Calculations on the Au_Zn defect in NaZnSb (space group P4/nmm) (sublattice concentration 1/8) with DFT (r2SCAN) yield a lattice parameter a of 4.395 Å, a c-axis length of 7.496 Å, a ⟨d_NN⟩ (dopant site, 4-fold coordination) of 2.840 Å and a volume change per atom of -0.449 %. Calculations on a neutral Zn-on-Mg antisite (site 2 of 2) in Mg3Zn2O5 (space group I4/mmm) (50-atom cell, from the pure elements) with rVV10 (remark: doubtful: it includes the strain energy of another functional's geometry) yield a defect formation energy of 3.04 eV. With DFT (PBE), we obtain for the Se_Ge (q = 0) defect (next to 1 S and 2 Se) in a sheet of ordered GeS0.5Se0.5 (supercell of 32 atoms) a geometric thickness (center to center of the outermost atoms) of 2.652 Å, a mean outward NN displacement Δr around the defect of 0.153 Å and a greatest distance moved by any host atom of 0.351 Å. Experiment gives PtAs2 (Pa-3) a formation enthalpy of -175.7 kJ/mol (powder, 298 K, torsion effusion decomposition pressures). With DFT (PBE), we obtain for PtAs2 (space group P-3m1) an E_f of -0.19 eV atom⁻¹. With DFT (PBEsol), we obtain for the (11-20) surface of Cd2SSe (space group R-3m) (3.9 Å film) a VBM depth below vacuum of 5.29 eV. With DFT (PBEsol), we obtain for the BaCu2As2(100) surface (space group I4/mmm) (film thickness 10.5 Å) a work function φ of 3.92 eV. With MACE-MPA-0+D3(BJ) (machine-learned potential), we obtain for a neutral O vacancy (site 4 of 4) in YNbO4 (space group P21) (24-atom cell, from the pure elements) a defect formation energy of 5.23 eV. Calculations on NaTiAsCl (space group R3m) with DFT-LDA yield a lattice parameter a of 3.493 Å, a c-axis length of 21.39 Å, a crystal density of 3.994 g/cm³, a mean nearest-neighbour distance of 2.603 Å and a minimum interatomic distance of 2.502 Å. With PET-OMat-S (machine-learned potential), we obtain for ordered Hf0.625Zr0.375Si (space group C2) a mean atomic volume of 17.4 Å3/atom. With PBE0, we obtain for γ-Ge3N4 (space group Fd-3m) a calculated bandgap of 3.96 eV. With PET-MAD-S 1.6+D3(BJ) (machine-learned potential), we obtain for BiScTe3 (space group Cm) a bulk modulus of 36 GPa. Calculations on the MoN(10-10) surface (space group P6_3/mmc) (film thickness 7.4 Å) with DFT (PBE) yield an electronic density of states near the Fermi level (within about 0.2 eV) of 0.618 states/eV per atom. Calculations on a neutral Se vacancy (next to 3 Bi) in a sheet of Bi3SbSe3Te3 (20-atom cell) with DFT (PBE) yield a geometric thickness (center to center of the outermost atoms) of 7.575 Å, a mean outward NN displacement Δr around the defect of -0.073 Å and a greatest distance moved by any host atom of 0.425 Å. With DFT (PBE), we obtain for a neutral H interstitial in A-type Y2O3 (space group P-3m1) (30-atom cell) a total magnetization of the cell of 1.003 Bohr magnetons and a maximum local spin moment of 0.189 Bohr magnetons. Measurements on HfN (Fm-3m) find a work function of 3.7 eV. Calculations on the (001) surface of rock-salt HfN (space group Fm-3m) (9.1 Å film) with DFT (PBEsol) yield a work function φ of 2.31 eV. With DFT (PBEsol), we obtain for the (110) surface of NiCu2Al (space group F-43m) (6.0 Å film) a mean nearest-neighbour distance of 2.432 Å, a distance between the top and bottom atomic planes of the slab of 4.179 Å and a minimum interatomic distance of 2.387 Å.